Computed values

compound  space group  functional  shear modulus [GPa]  Young's modulus [GPa]  Poisson ratio  density [g/cm³]  hydrostatic bulk modulus [GPa]  universal anisotropy index  expt.
EuNi$_{2}$P$_{2}$  I4/mmm, #139  DFT-r2SCAN  78.6  192  0.22  7.52  114  0.43  density = 7.49 g/cm³ (ThCr2Si2 type, X-ray density, X-ray diffraction), bulk modulus = 103 GPa (single crystal, single-crystal XRD in diamond anvil cell)
Co$_{4}$Al$_{11}$  P$\bar{1}$, #2  DFT-r2SCAN  69.2  178  0.28  4.38  137  0.34  -
Fe3IrAl4  Pmmm  DFT-r2SCAN  75.3  191  0.27  7.58  131  3.1  -
Ti$_{4}$FeZn  P4/mmm, #123  DFT-r2SCAN  67.2  173  0.29  5.75  137  0.68  -